Simulation summary

ordered PbS0.5Se0.5, 2D sheet, +0.75% in-plane biaxial strain / WC / computed energy band gap 1.3 eV
ordered Mg0.2Zn0.8O [I-4m2, tetragonal], 2.5 GPa / r²SCAN / computed energy band gap 1.6 eV [measured: Mg0.2Zn0.8O (alloy, wurtzite, P63mc): optical gap 3.75 eV (film, 300 K, nominal composition, Mg fraction 0.1725 by EDX, Tauc plot of absorption)]
Sn3GeSi2N8 [C2, monoclinic], uniaxially strained by +1.6% along [010] / HSE06@PBE / computed energy band gap 2.1 eV
CdHfSb2 [P3m1, trigonal] / SCAN / computed energy band gap 0.2 eV
In2AsAlN4 [Pm] / TPSS (remark: doubtful: this method may have relaxed the cell to another structure than the given one) / computed energy band gap 0.8 eV
B20 RuGe [P213], +2% biaxial strain in the (111) plane, other dimensions held / HSE06 (remark: doubtful: the step to a band edge, which was taken from another method's bands, may not hold here) / computed energy band gap 0.6 eV [measured: unstrained RuGe (B20 cubic, P213): band gap 0.15 eV (ceramic, electrical resistivity)]
AuCuAl2O4 [P-6m2], at 9 GPa / optB86b-vdW+U / computed energy band gap 1.1 eV
palladium selenate [C2/c, monoclinic], sheared by +2.4% between the [100] and [010] axes / PBE0@PBE / computed energy band gap 3.9 eV
Sn2Si [Imma, orthorhombic], uniaxially strained by +1% along [010] / r²SCAN / computed energy band gap 0.0 eV
rubidium chloride [Fm-3m, cubic], fixed KCl cell / HSE06 / computed energy band gap 7.0 eV [measured: unstrained RbCl (NaCl type, Fm-3m): band gap 8.2 eV]
Pb3HfSn2S9 [Cmmm, orthorhombic] / LDA / computed energy band gap 0.0 eV
LiAsSe2 [Cc] / GW (G0W0 from PBEsol) / computed energy band gap 0.7 eV [measured: band gap 1.11 eV (powder)]
ordered Cd0.5Hg0.5S [P-4m2, tetragonal] / PBE0 / computed energy band gap 1.7 eV
CsCu4Se3 [P4/mmm, tetragonal], fixed CsAu4Se3 cell / RPBE / computed energy band gap 0.0 eV
RuCu2Al [Fm-3m, cubic], fixed ZrCu2Al cell / r²SCAN / computed energy band gap 0.0 eV
HfSnS4 [P-3m1], +0.8% uniaxial strain along [11-20] / rev-vdW-DF2 / computed energy band gap 0.9 eV
ZnGa2SiO6 [P4/mmm, tetragonal], fixed ZnIn2SiO6 cell / GGA-PBE / computed energy band gap 0.0 eV
Y2HfGeO7 [Cm, monoclinic] / AM05 / computed energy band gap 2.0 eV
WSeTe, 2D sheet, uniaxial strain of +3% parallel to the shortest primitive vector / GGA-PBE / computed energy band gap 0.0 eV
InGa3Se2S2 [P3m1, trigonal], 4.5 GPa / LDA / computed energy band gap 0.9 eV
zinc sulfide [F-43m, cubic], fixed ZnSe cell / GW (G0W0 from PBEsol) / computed energy band gap 2.6 eV [measured: unstrained ZnS (cubic, F-43m): band gap 3.8 eV (single crystal)]
PZT 50/50 [Amm2, orthorhombic], uniaxially strained by +2% along [100], zero transverse strain / PBE0 / computed energy band gap 4.0 eV
CsKCl2 [R-3m], at 4 GPa / HSE06@PBE / computed energy band gap 6.7 eV
zinc-blende aluminum arsenide [F-43m, cubic], sheared by +4.5% between the [001] and [110] axes / LDA / computed energy band gap 1.1 eV [measured: unstrained AlAs (zincblende, F-43m): band gap 2.15 eV (300 K, indirect)]
CaZrC4 [P-1, triclinic], +3.6% biaxial strain parallel to (001) / LDA / computed energy band gap 0.0 eV
PbSrZr2O6 [P4/mmm, tetragonal], 9 GPa / BLYP / computed energy band gap 3.2 eV
iridium diphosphide [P21/c, monoclinic] / HSE06@PBE / computed energy band gap 1.3 eV [measured: optical gap 1.0 eV (arsenopyrite, powder, 295 K, approximate, diffuse reflectance)]
Ag4AlVO6 [F222, orthorhombic] / GGA-PBE / computed energy band gap 0.2 eV
Ba2SnTiO6 [P4/mmm, tetragonal] / GGA-PBE / computed energy band gap 1.7 eV
SnC3O8 [C2, monoclinic] / GW (G0W0 from PBE) / computed energy band gap 5.3 eV
zinc-blende InP [F-43m], +2% biaxial strain in the (001) plane / LDA / computed energy band gap 0.4 eV [measured: unstrained InP (sphalerite, F-43m): band gap 1.35 eV (at Γ)]
scandium oxide [R-3c, rhombohedral] / HSE03 / computed energy band gap 5.9 eV [measured: Sc2O3 (cubic, Ia-3): band gap 6.0 eV]